DFT results

- simple cubic Sb, under 2 GPa pressure: PET-OMat-S (machine-learned potential) average volume per atom 29 Å3/atom; vs experiment: Sb (Pm-3m) at ambient pressure: volume 31.55 Å³/atom (diffraction)
- 2H-InAs: WC average volume per atom 29 Å3/atom; vs experiment: InAs (F-43m): volume 27.79 Å³/atom (diffraction)
- calcite-type FeCO3, -1.6% biaxial strain parallel to (0001): SevenNet-l3i5 (machine-learned potential) average volume per atom 10 Å3/atom; vs experiment: unstrained FeCO3 (R-3c): volume 9.75 Å³/atom (diffraction)
- Nb2PbCaO6 in No. 38: PBEsol average volume per atom 13 Å3/atom
- HfSnO4 in P-4m2, at 20 GPa: PBEsol average volume per atom 10 Å3/atom
- MnCs3Br5 in No. 140: LDA average volume per atom 36 Å3/atom; vs experiment: volume 39.83 Å³/atom (diffraction)
- Heusler MnRu2Si in Fm-3m, -1.5% biaxial strain in the (001) plane: PET-OMat-S (machine-learned potential) average volume per atom 13 Å3/atom
- NbTaCs2O6 in No. 123: AM05 average volume per atom 14 Å3/atom
- MoZr3N4 in No. 65, under 6 GPa pressure: PBEsol average volume per atom 11 Å3/atom
- NiO in P4/nmm: rev-vdW-DF2 average volume per atom 10 Å3/atom; vs experiment: NiO (Fm-3m): volume 9.12 Å³/atom (diffraction)
- ZnTe in No. 186, under 4 GPa pressure: PBEsol average volume per atom 26 Å3/atom; vs experiment: ZnTe (F-43m) at ambient pressure: volume 28.22 Å³/atom (diffraction)
- ZnMgSe2 in No. 160, under 3 GPa pressure: PET-OMAD-S (machine-learned potential) average volume per atom 23 Å3/atom